{"compound": "MnNi4Al3", "space_group": "Im-3m", "method": "r2SCAN", "largest atom-resolved magnetic moment [μB]": 3.63, "magnetization [T]": 0.00, "absolute DOS spin polarization at EF [%]": 0.00, "energy gain of the FM state over the most stable alternative spin configuration [meV per magnetic atom]": -17}
{"compound": "BiSb7Te12", "space_group": "C2/m", "method": "r2SCAN+D4", "net magnetization [μB/atom]": 0.00}
{"compound": "HfTaAs", "space_group": "Pnma", "method": "r2SCAN", "ΔEf [eV/atom]": -0.80}
{"compound": "ScVO4", "space_group": "P2/c", "method": "HSE06", "calculated min. direct gap [eV]": 3.66, "crystal density [g/cm^3]": 4.34, "energy above the convex hull of competing phases [meV/atom]": 85, "observed": "ScVO4 (I41/amd): optical gap = 3.49 eV (77 K, lowest band of the luminescence excitation spectrum), density = 3600 kg/m³"}
{"compound": "ErLu2Fe9", "space_group": "R-3m", "method": "r2SCAN", "bulk modulus B [GPa]": 121}
{"compound": "Mg3CdTe4", "space_group": "P-43m", "method": "r2SCAN+rVV10", "elongation of the equilibrium crystal habit": 1, "equilibrium crystal shape (ECS) flatness": 1, "fractional area of the dominant set of symmetry-equivalent faces on the Wulff polyhedron [%]": 95, "area-weighted mean surface energy from the Wulff construction [J/m²]": 0.45, "formation energy at a particle size of 5 nm [eV/atom]": -0.775, "sphericity of the Wulff shape": 0.917}
{"compound": "brownmillerite-type Ca2Al2O5", "method": "GW (G0W0 from r2SCAN)", "calculated VBM–CBM gap [eV]": 6.40}
{"compound": "Lu2RuAl4Ge2(001) surface", "space_group": "I4/mmm", "method": "r2SCAN", "E_ads of OH (r2SCAN) [eV]": -1.49, "meta-GGA (r2SCAN) adsorption energy for *Cl [eV]": -2.18, "atomic chlorine adsorption energy minus OH adsorption energy from the r²SCAN meta-GGA [eV]": -0.691}
{"compound": "Te2SO7", "space_group": "Pmn21", "method": "r2SCAN+D3", "calculated monolayer Eg,dir − Eg [eV]": 0.20, "isolated-layer ionization energy IE (work function if metallic) [eV]": 8.56, "vacuum-level shift from one side of a freestanding layer to the other [eV]": 0.00, "calculated band gap shift of the free-standing single layer relative to the bulk [eV]": -0.05, "isolated-layer net areal moment density m/A [μB per nm²]": 0}
{"compound": "Hf7SnO16(10-1) surface", "space_group": "P1", "method": "r2SCAN", "γ_surf [J/m²]": 1.46}
{"compound": "byströmite (MgSb2O6)", "method": "r2SCAN+rVV10", "shear modulus of elasticity [GPa]": 107, "Young's modulus (Y) [GPa]": 272}
{"compound": "ZnS", "space_group": "P6222", "method": "r2SCAN+rVV10", "ΔEf [eV/atom]": -0.80, "observed": "ZnS (phase not stated): formation enthalpy = -205.98 kJ/mol (298.15 K)"}